Calculations on wurtzite-derived beryllium silicon nitride with DD-RSH-CAM yield an offset of the lowest direct gap above the band gap calculated with DD-RSH-CAM of 0.17 eV.
Calculations on monoclinic Ba4PtN2 (barium platinum nitride) in P2/m with r2SCAN+rVV10 yield a bulk modulus B of 38 GPa.
Calculations on cubic Ta-Ni-Zn compound TaNi2Zn in Fm-3m with DFT (r2SCAN) yield a mass density of 11.77 g/cm^3, an energy above the lowest-energy combination of other phases of 23 meV atom⁻¹, a cohesive energy (E_coh) of 4.94 eV per atom and a DOS(EF) of 0.81 per eV per atom.
Calculations on orthorhombic Y-Ni-Ga compound Y6Ni2Ga in Immm with DFT (r2SCAN) yield a net spin moment of 0.00 Bohr magnetons per atom.
With r2SCAN+U, we obtain for monoclinic cadmium diphosphate in C2/m a volume of 12.5 Å3/atom. Experimentally, Cd2P2O7 (P-1) has a volume of 12.12 Å³/atom (292 K, diffraction).
Calculations on tetragonal Nb3O2 (niobium oxide) in P4/mmm with DFT (r2SCAN) yield a volume of 14.5 Å3/atom.
With DFT (r2SCAN), we obtain for NiPdGe2 in Pmc21 a volume of 14.7 Å3/atom.
Calculations on monoclinic Ba2GeSe4 in P2_1/m with hybrid DFT (HSE06) yield a calculated band gap Eg of 2.35 eV.